Simulation summary

PBEsol gives MnTe2 in #205 a cell volume per atom of 20.6 Å^3/atom. PET-MAD-S 1.6 (machine-learned potential) gives Zn6SeTe5 in #8 a cell volume per atom of 27.5 Å^3/atom. r²SCAN+D3(BJ) predicts that AuSe2NbO7 in #63 has a cell volume per atom of 13.9 Å^3/atom. r²SCAN predicts that Ca2Mg4PBi3 in #156 has a cell volume per atom of 27.8 Å^3/atom. PBE+D3(BJ)-ATM gives PtIr3Cu6 in #187 (at 2 GPa) a cell volume per atom of 12.9 Å^3/atom. PBEsol predicts that ordered Ga0.5Al1.5O3 in #146 has a cell volume per atom of 8.8 Å^3/atom. PBE predicts that VCaS3 in #99 has a cell volume per atom of 22.8 Å^3/atom. GFN1-xTB (tight binding) predicts that ordered Si0.5Ge0.5 in #4 has a cell volume per atom of 21.3 Å^3/atom. PBE+D3(BJ) predicts that zinc-blende GaAs in #216 has a cell volume per atom of 22.9 Å^3/atom. When it is measured, the volume is 22.59 Å³/atom (diffraction). MACE-MPA-0 (machine-learned potential) gives Mg4Ga2O7 in P63/mmc (at 8 GPa) a cell volume per atom of 11.1 Å^3/atom. PET-OMat-S (machine-learned potential) gives YLaO3 in #156 (+2.4% biaxial strain in the (0001) plane) a cell volume per atom of 15.5 Å^3/atom. spline MEAM (force field) predicts that Ta in Im-3m has a cell volume per atom of 18.4 Å^3/atom. In the lab, Ta (Im-3m) shows a volume of 18.06 Å³/atom (diffraction).